At the DFT (LDA) level, Li2NbBiO6 (space group R3) shows a static ε_r of 19.2.

According to DFT-r2SCAN, InAl3O6 (space group R-3) has a static ε_r of 10.1.

According to r²SCAN+D4, tetragonal LiH2N (-4.5% biaxial strain in the (110) plane) has a static ε_r of 6.2.

According to RPBE, C3Si (space group P-4m2) (-2% biaxial strain in the (001) plane) has a static ε_r of 8.9.

At the DFT-PBE level, MgZnO2 (space group R3m) (+3% biaxial strain in the (0001) plane) shows a static ε_r of 8.6.

According to DFT (LDA), Ba2TiSnO6 (space group Fm-3m) has a static ε_r of 26.9.

At the DFT (LDA) level, AlBN2 (space group P-4m2) (-2.4% biaxial strain in the (001) plane) shows a static ε_r of 9.4.

According to DFT-PBEsol, Cs2PdBr4 (space group P4/mmm) has a static ε_r of 5.2.

According to DFT-PBEsol, La2LuScO6 (space group P-6m2) (on the lattice of Y2LuScO6) has a static ε_r of 17.6.

According to DFT-PBEsol, ScBN2 (space group P3m1) (at 4 GPa) has a static ε_r of 25.5.

Measurements on LaOCl (P4/nmm) find a static permittivity of 10.8 (nanostructure, along c). At the DFT-PBE level, tetragonal LaOCl (space group P4/nmm) (+4.5% biaxial strain in the (100) plane, other dimensions held) shows a static ε_r of 29.7.

Measurements on unstrained BeO (P63mc) find a static permittivity of 6.7 (ceramic). According to DFT-PBEsol, bromellite (BeO) (+2% uniaxial strain along [11-20]) has a static ε_r of 7.2.